Calculated properties

* monoclinic ordered Hf0.5Ti0.5Te3 [Pm]: r2SCAN+D3(BJ) cell volume per atom 28.1 A^3/atom
* tetragonal AlB2N3 [I-4m2], (110)-plane biaxial strain: +2.25%: LAK cell volume per atom 7.6 A^3/atom
* hexagonal Ni3Sn [P63/mmc]: optB88-vdW cell volume per atom 13.0 A^3/atom; vs experiment: volume = 12.89 Å³/atom (diffraction)
* monoclinic ordered Cs0.25Rb1.75Te [Pm]: GGA-PBEsol cell volume per atom 45.6 A^3/atom
* tetragonal Sc3Ir2In [P4/mmm]: LAK cell volume per atom 19.4 A^3/atom
* trigonal Pb2SrS3 [P-3m1]: MACE-MPA-0 (machine-learned potential) cell volume per atom 27.5 A^3/atom
* SrLuO4 [Cm]: WC cell volume per atom 14.0 A^3/atom
* cubic Na8SeO3 [Pm-3m]: PET-OMAD-S (machine-learned potential) cell volume per atom 17.0 A^3/atom